{"formula": "C8H10", "sg": "P21/c", "case": "at 2 GPa", "xc": "r2SCAN+D3(BJ)", "volume [Å³ per atom]": 7, "observed": "C8H10 (P21/c) at ambient pressure: volume = 9.18 Å³/atom (160 K, diffraction)"}
{"formula": "Nb10Ta", "sg": "C2/m, monoclinic", "case": "(001) plane strained biaxially by +0.5%", "xc": "PET-OMat-S (machine-learned potential)", "volume [Å³ per atom]": 18}
{"formula": "Be2Pb3S5", "sg": "I4/mmm, tetragonal", "xc": "hybrid DFT (HSE06)", "theoretical smallest direct gap [eV]": 1.431}
{"formula": "ferroelectric NbLiO3", "sg": "R3c, rhombohedral", "xc": "RPA@r2SCAN", "remark": "doubtful: it includes the strain energy of another functional's geometry", "energy of formation [eV per atom]": -2.7, "observed": "formation enthalpy = -1342 kJ/mol (rhombohedral, powder, 298 K, oxide melt solution calorimetry with thermochemical cycle)"}
{"formula": "TlK2CsCl4", "sg": "P2/m, monoclinic", "xc": "HSE06+BSE", "binding energy of the lowest direct exciton [eV]": 1.098, "energy of the lowest bright exciton [eV]": 3.911, "onset of strong absorption (10 per μm) [eV]": 3.779, "reflectance at 589 nm [%]": 10.05, "refractive index at 589 nm": 1.928}
{"formula": "NaP3O4Br2", "sg": "Amm2, orthorhombic", "xc": "MACE-MPA-0 (machine-learned potential)", "energy of formation [eV per atom]": -1.0}
{"formula": "Sn3Cu2AuPd6", "sg": "Pmmm, orthorhombic", "case": "(010) plane strained biaxially by -1.5%", "xc": "hybrid DFT (HSE06)", "theoretical band gap [eV]": 0.0}
{"formula": "A15 IrTi3", "xc": "revTPSS", "remark": "doubtful: the cells may differ in a second way, such as a distortion that only some of them made, so their differences needn't come from the stated change", "density of states within about 0.2 eV of the Fermi level [states/eV per atom]": 1.349}